First-principles data

compound	space group	system	theory	remark	result	experimental value
InAlPAs	R3m, no. 160	(11-20) slab, 6.1 Å thick	DFT-LDA	-	surface energy σ 0.88 J/m2	-
ThRu2B2	Fddd	-	GGA-PBEsol	-	electronic DOS in a window of about ±0.4 eV centered on the Fermi energy 0.358 states/eV per atom	-
B4As2BiSb	P-42m, no. 111	-	PET-OMat-S (machine-learned potential)	-	mixing enthalpy with respect to P-4m2 B2AsSb and P-4m2 B2AsBi 2.310 meV per atom	-
MgZnO2	R-3m, no. 166	copper atom occupying a zinc lattice site, in-plane biaxial strain of +1%, (0001) orientation (pseudocubic {111}), 1-in-7 substitution	PBEsol+U	-	theoretical largest gap near EF 1.270 eV; theoretical gap between the highest occupied and lowest unoccupied levels 0.000 eV	MgZnO2 (alloy, P63mc): band gap = 4.5 eV (film)
SnGeSi2O8	Pmmm, no. 47	neutral silicon monovacancy (site 2 of 2), supercell of 36 atoms	GGA-PBEsol	-	average outward displacement of the defect's nearest neighbors 0.174 Å; max. displacement of host atoms 0.241 Å	-
tin dioxide	I4/m, no. 87	(100) slab, 5.3 Å thick	MACE-MPA-0 (machine-learned potential)	-	surface energy σ 0.82 J/m2	-
MgZnSSe	P3m1, no. 156	-	SevenNet-0 (machine-learned potential)	-	volume per atom 23.3 Å³ per atom	-
B1 hafnium carbide	-	(110) slab, 4.8 Å thick	DFT-LDA	-	⟨dNN⟩ 2.231 Å; vertical distance between the film's topmost and bottommost nuclei 3.119 Å; separation of the closest pair of atoms 2.215 Å	-
monoclinic Cr3Se4	-	(110) slab, 7.0 Å thick	GGA-PBE	-	magnetization M 1.43 μ_B/atom	-
SnSb2Te4	-	sheet	GGA-PBE	-	a 4.370 Å; thickness between the outermost atoms 11.14 Å	-
SiSn	P3m1	(11-20) surface, 8.5 Å film, hydrogen-capped	GGA-PBE	-	theoretical smallest valence-to-conduction band gap at the same k-point 1.056 eV	-
HfZrS4	P2/m	-	vdW-DF-cx	doubtful	CBM effective mass 0.53 m₀	-
AlCu	P63/mmc	Pd substituting for Cu, 1 in 18	GGA-PBEsol	doubtful	electronic DOS in a window of about ±0.4 eV centered on the Fermi energy 0.215 states/eV per atom	-
Ga2CS	R3m, no. 160	-	GGA-PBEsol	-	volume per atom 16.3 Å³ per atom	-
layered LiMoO2	R-3m, no. 166	(11-20) slab, 6.9 Å thick	revPBE	doubtful	electronic DOS in a window of about ±0.2 eV centered on the Fermi energy 0.156 states/eV per atom	-
Ge4Se3S	-	2D form	GGA-PBE	-	E_form -0.21 eV atom⁻¹	-